Calculated properties

Compound; Symmetry; Case; Functional; Computed band gap [eV]; measured
monoclinic Ti3CrCN3; Cm; -3% [001] uniaxial strain, lateral dimensions fixed; DFT (PBEsol); 0.00; -
In2GaAlP4; R3m; -; r2SCANh; 1.77; Al0.25Ga0.25In0.5P (alloy, F-43m): band gap = 2.25 eV (disordered alloy, at direct-indirect crossover composition)
shandite-type Ni3Sn2S2; R-3m; 20 GPa; DFT-LDA; 0.00; Ni3Sn2S2 (R-3m) at ambient pressure: band gap = 0 eV (metallic, no gap)
tetragonal SnGeO4; P-42_1m; -; DFT (PBEsol); 0.60; -
trigonal Ga2AlP3; P3m1; under biaxial strain of -0.5% in the (11-20) plane; PBE0@PBE; 2.88; -
trigonal LaYSe3; P3m1; -; GW (G₀W₀@PBE); 2.47; -
trigonal AlWCN; P3m1; -; r2SCAN meta-GGA; 0.00; -
WS2; P63/mmc; on the lattice of WSe2; GLLB-SC; 0.97; unstrained WS2 (P63/mmc): band gap = 1.4 eV (indirect, bulk)
orthorhombic Ba2CdHgTe4; Pmn2_1; -; TPSS; 1.05; -
α-Si3N4; -; -; DFT (PBEsol); 4.54; optical gap = 5.6 eV (powder, diffuse reflectance edge)
cubic Ba6In2NF; Fm-3m; -; AM05; 0.00; -
orthorhombic Cu2AlB2; Cmmm; -; WC; 0.00; -